Calculated properties

half-Heusler LiZnP; DFT (r2SCAN); lattice constant a: 5.705 Å [experimental value: a = 5.76 Å]